Computed values

formula	space group	case	method	remark	result	measured
FeCo4Ni2	Cm	-	DFT (r2SCAN)	-	density of states N(E) averaged over approximately E_F ± 0.4 eV 0.922 states/eV per atom; electron spin polarization in an energy window around E_F -70.71 %; maximum atom-resolved spin moment 2.761 Bohr magnetons	-
TaVMn2Ir2Al2	P-4m2	neutral Mn-on-V antisite, 32-atom cell, from the pure elements	SCAN+rVV10	doubtful: it includes the strain energy of another functional's geometry	formation energy 0.90 eV	-
intermetallic MnCo3Ga4	No. 123	-	DFT (PBEsol)	-	density of states N(E) averaged over approximately E_F ± 0.2 eV 0.427 states/eV per atom; electron spin polarization in an energy window around E_F 1.23 %; G_VRH 79.45 GPa; polycrystalline Young's modulus (Hill) 207.5 GPa; elastic stiffness constant C11 284.5 GPa; elastic stiffness constant C12 115.0 GPa	-
barium tin germanide BaSn2Ge2	No. 139	Ca_Ba defect, 1 in 5	r2SCAN+SOC	-	density of states N(E) averaged over approximately E_F ± 0.4 eV 0.421 states/eV per atom	-
scandium nickel platinum selenide Sc4NiPt3Se14	No. 166	-	PET-OMat-S (machine-learned potential)	-	polycrystalline transverse sound velocity 2.184 km s⁻¹; Debye temperature derived from elastic moduli 259.7 K	-
Cd2SeTe	No. 31	(100) facet, 4.5 Å film	DFT-LDA	-	E_surf 0.37 J m-2	-
intermetallic La3ZnIn2	No. 123	(101) facet, 10.8 Å film	MS-B86bl	-	density of states N(E) averaged over approximately E_F ± 0.2 eV 0.978 states/eV per atom	-
RbC	Pnma	(010) surface, 4.7 Å film	DFT (PBEsol)	-	electron affinity 0.52 eV	-
barium indium arsenide BaInAs	No. 62	-	DFT-LDA	-	density of states N(E) averaged over approximately E_F ± 0.4 eV 0.242 states/eV per atom	-
AgBO2	No. 15	-	r2SCAN+rVV10	-	CBM effective mass 0.66 m_0	-
Heusler MgNi2Sb	-	-	DFT (PBEsol)	-	atomic volume 14.1 Å³/atom	volume 13.84 Å³/atom (diffraction)
TiIrCo4	F-43m	-	MACE-MPA-0 (machine-learned potential)	-	E_form -0.23 eV/atom	-
tantalum tungsten sulfide TaWS4	No. 187	V_W⁰ defect, 24-atom cell	optB88-vdW	-	density of states N(E) averaged over approximately E_F ± 0.4 eV 0.661 states/eV per atom	-
barium magnesium aluminum germanide Ba2Mg3AlGe4	No. 115	Ba_i⁰ defect, 30-atom cell, from the pure elements	MACE-MPA-0 (machine-learned potential)	-	formation energy 3.06 eV	-
intermetallic HfTiCu	No. 107	(110) facet, 10.7 Å film	AM05	doubtful: it includes the strain energy of another functional's geometry	E_surf 2.31 J m-2	-
Mg14InBi	P-6m2	-	HSEsol	-	density of states N(E) averaged over approximately E_F ± 0.4 eV 0.358 states/eV per atom	-
Magnéli phase Ti6O11	P-1	P substituting for O (site 1 of 11), 1 in 22	OFR2	doubtful: it includes the strain energy of another functional's geometry	substitution energy E_sub 6.31 eV	-
barium indium oxide Ba4InO	No. 88	(001) facet, 4.5 Å film	r2SCAN+rVV10	-	density of states N(E) averaged over approximately E_F ± 0.2 eV 0.613 states/eV per atom	-
Y4SnBi2	I-42d	-	AM05	-	density of states N(E) averaged over approximately E_F ± 0.4 eV 0.865 states/eV per atom	-
SrGa2Si2	P-3m1	-	DFT (r2SCAN)	-	E_form -0.27 eV/atom	-
magnesium silver indium selenide Mg2AgInSe4	No. 8	(010) facet, 10.6 Å film	DFT (PBEsol)	-	E_surf 0.38 J m-2	-
Zr2TiSiO8	Cmm2	neutral Ti vacancy, 48-atom cell	hybrid DFT (HSE06)	-	mean radial shift ⟨Δr⟩ of the defect's first neighbours (negative if inward) 0.160 Å; largest displacement magnitude among host-lattice atoms 0.296 Å	-
strontium bismuth aluminum oxide SrBi2Al2O7	No. 155	Sn_Bi defect, 1 in 8	DFT-LDA	doubtful: it includes the strain energy of another functional's geometry	substitution energy E_sub 0.33 eV	-
GeMoSi3W	No. 63	(010) facet, 11.9 Å film	DFT (PBEsol)	-	vacuum work function 4.49 eV	-
211 MAX phase AlCTa2	-	(10-10) facet, 8.0 Å film	HSEsol+SOC	-	density of states N(E) averaged over approximately E_F ± 0.2 eV 0.387 states/eV per atom	-
In2SSe2	No. 12	-	rVV10	-	atomic volume 28.1 Å³/atom	-
cesium bromide CsBr3	No. 166	(11-20) facet, 9.6 Å film	PET-MAD-S 1.6 (machine-learned potential)	-	E_surf 0.09 J m-2	-
strontium zinc tin germanide Sr2Zn3SnGe4	No. 115	Zn_Ge⁰ defect (site 1 of 3), 30-atom cell	DFT-LDA	-	density of states N(E) averaged over approximately E_F ± 0.4 eV 0.303 states/eV per atom	-
GeSi9Sn2	No. 156	V_Si⁰ defect (site 3 of 9), 48-atom cell	LAK	-	density of states N(E) averaged over approximately E_F ± 0.4 eV 0.155 states/eV per atom	-
lutetium cobalt germanide LuCo2Ge2	No. 139	-	hybrid DFT (HSE06)	-	density of states N(E) averaged over approximately E_F ± 0.2 eV 0.228 states/eV per atom	-
intermetallic Ti4Rh5Al	No. 123	-	MACE-MPA-0 (machine-learned potential)	-	atomic volume 14.7 Å³/atom	-
α-B2Mo	No. 191	-	DFT (r2SCAN)	-	unit-cell edge length a 3.020 Å; c-axis length 3.327 Å; D_calc 7.431 g/cc; average nearest-neighbor distance 1.966 Å; shortest interatomic distance 1.744 Å	a = 3.04, c = 3.07 Å (C32), density 7.78 g/cm³ (hexagonal, theoretical density)